First-principles data

With r2SCAN, we obtain for HfTaSi (Ima2) a ΔHf of -0.7 eV/atom.
With HSE06+D3, we obtain for a nanosheet of LuOBr (lutetium oxybromide) (bilayer, parallel stacking, Br over O) a calculated direct band gap of 5.227 eV and a bilayer E_bind per unit area of 0.183 J/m^2.
Calculations on Ca₂Pd₂In (#71) with SOGGA11 yield a density of states within about 0.4 eV of the Fermi energy of 0.530 states/eV per atom.
With r2SCAN, we obtain for ZrNbMo₂Si₂ (#31) a density of states within about 0.4 eV of the Fermi energy of 0.560 states/eV per atom.
Calculations on NbWFe₂Co₈ (#115) (1:1 superlattice) with PBEsol yield a mass density of 10.44 g/cm^3, a mean nearest-neighbour distance of 2.398 Å, a lattice parameter a of 4.590 Å, a lattice parameter c of 6.495 Å, an average nearest-neighbor distance around Nb (CN = 16) of 2.739 Å and an average nearest-neighbor distance around W (CN = 16) of 2.706 Å.
Calculations on WV₄ (#87) with PBEsol+DMFT yield a calculated energy band gap of 0.0 eV.
With PBEsol, we obtain for CuF2 (P42/mnm) (remark: doubtful: it relaxed to a cell whose proportions differ from the given one's by over 8%) a density of states within about 0.4 eV of the Fermi energy of 0.500 states/eV per atom, a spin polarization near the Fermi level of -79.87 % and a max. atomic spin moment ms of 0.728 μ_B. Experimentally, CuF2 (monoclinic distorted rutile, P21/c) has an ordered moment of 0.75 μB (for Cu, neutron powder diffraction).
Calculations on antiperovskite Ti₃TlN with r2SCAN yield a mass density of 8.140 g/cm^3, a mean nearest-neighbour distance of 2.271 Å, a lattice parameter a of 4.195 Å and an average nearest-neighbor distance around Tl (CN = 12) of 2.967 Å. Experimentally, it has a = 4.191 Å (powder).
Calculations on Cu₁₀InPb (#47) with SOGGA yield a density of states within about 0.4 eV of the Fermi energy of 0.288 states/eV per atom.
Calculations on Fe₂InS₂ (#139) with PBEsol yield a lattice parameter a of 3.615 Å, a lattice parameter c of 12.57 Å, a mass density of 5.874 g/cm^3, a mean nearest-neighbour distance of 2.366 Å and an average nearest-neighbor distance around Fe (CN = 4) of 2.149 Å.
With PBEsol, we obtain for CoAgPtNiAl₄ (#25) (2:2 superlattice) a density of states within about 0.4 eV of the Fermi energy of 0.406 states/eV per atom.
Calculations on VZnAlGa (Pmm2) (4 + 4 superlattice) with MS-PBEl yield a density of states within about 0.4 eV of the Fermi energy of 0.539 states/eV per atom.
Calculations on BaGa₃Si (#107) with optB88-vdW yield a density of states within about 0.4 eV of the Fermi energy of 0.268 states/eV per atom.
Calculations on HfNbSi₂C₄ (#6) (2:2 superlattice) with PBEsol yield a V/N of 12 A^3/atom.
With HSE06, we obtain for NiC (Cmcm) a density of states within about 0.4 eV of the Fermi energy of 0.271 states/eV per atom.
With MS0, we obtain for cubic potassium tantalate a median optical transition energy of 6.379 eV.